Computed values

Within LDA, Sr2ZrO2Se2 (I4/mmm) is found to have an elastic Debye temperature of 384.3 K.

Within r2SCAN, Sr2CaRhS6 (P2_1/c) is found to have an elastic Debye temperature of 291.5 K.

Within PBEsol, Ca2PdH4 (I4/mmm) is found to have an elastic Debye temperature of 423.2 K.

Within EAM (force field), Pd2AgCu3 (Fddd) is found to have an elastic Debye temperature of 254.2 K.

Within PBEsol, In2Al2B3N7 (Imm2) is found to have an elastic Debye temperature of 765.0 K.

Within r2SCAN, ordered Sc0.25Ga0.5Al0.25N (I-4) is found to have an elastic Debye temperature of 606.5 K.

Within optPBE-vdW, Mg2SnTe4 (I-42m) is found to have an elastic Debye temperature of 152.1 K.

Ga4InAs2Sb3 (Imm2) was studied in SevenNet-0+D3(BJ) (machine-learned potential), where its elastic Debye temperature equals 187.6 K.

CsLiHgTe2 (I-4m2) was studied in PBEsol, where its elastic Debye temperature equals 145.4 K.

ordered Na0.5Li0.5NbS2 (P-3m1) was studied in rVV10, where its elastic Debye temperature equals 453.6 K.

ScC2 (C2/m) was studied in r2SCAN, where its elastic Debye temperature equals 660.7 K.

Within PBEsol, Nb3Zr2W3 (Immm) (on the lattice of Nb3V2W3) is found to have an elastic Debye temperature of 329.5 K.

Mo2IrAg2Pt3 (Pmm2) was studied in PBEsol, where its elastic Debye temperature equals 304.1 K.

Mn5Rh (Cmmm) was studied in MACE-MPA-0 (machine-learned potential), where its elastic Debye temperature equals 442.9 K.

InGa3PNSb2 (Pmm2) was studied in PET-OMAD-S (machine-learned potential), where its elastic Debye temperature equals 241.8 K.

Au3Ag (I4/mmm) was studied in r2SCAN, where its elastic Debye temperature equals 159.0 K.

Within r2SCAN, La4Au3Zn (Pmm2) is found to have an elastic Debye temperature of 140.7 K.

LiBiO3 (R3c) was studied in PBEsol, where its elastic Debye temperature equals 432.2 K.

Cu3Au-type VPt3 was studied in SOGGA, where its elastic Debye temperature equals 364.6 K.

AlB4Sb5 (Imm2) was studied in MACE-MPA-0 (machine-learned potential), where its elastic Debye temperature equals 338.7 K.

monoclinic CoGe (C2/m) was studied in PBEsol, where its elastic Debye temperature equals 467.1 K. Experiment gives CoGe (P213) a Debye temperature of 403 K (calorimetric, T^3 term of the low-temperature heat capacity).

Within HSE06, Nb5Pb (Cmmm) is found to have an elastic Debye temperature of 308.3 K.

VTiAs2 (Pmc2_1) was studied in PBEsol, where its elastic Debye temperature equals 472.3 K.

CuPtNi2Al2 (Amm2) was studied in PBEsol, where its elastic Debye temperature equals 403.8 K.